- intermetallic SrMgZn [No. 129]: PET-OMAD-S (machine-learned potential) mean atomic volume 27.2 Å^3/atom
- WNb2Si2 (tungsten niobium silicide) [No. 127]: PET-MAD-S 1.6 (machine-learned potential) mean atomic volume 15.2 Å^3/atom
- Zr8CN [No. 225]: PBEsol mean atomic volume 18.7 Å^3/atom
- La4Au2O (lanthanum gold oxide) [No. 139]: HSE06 mean atomic volume 27.1 Å^3/atom
- intermetallic BaPt3 [No. 166], uniaxial strain ε = -1.5% along [11-20]: BEEF-vdW mean atomic volume 25.1 Å^3/atom
- MgGe2 (magnesium germanide) [No. 166]: PBEsol mean atomic volume 20.6 Å^3/atom
- β-cadmium diphosphide: r²SCAN-L mean atomic volume 23.5 Å^3/atom [expt.: volume = 23.04 Å³/atom (diffraction)]
- GaAl3AsSb3 [R3m]: PET-OMat-S+D3(BJ) (machine-learned potential) mean atomic volume 27.4 Å^3/atom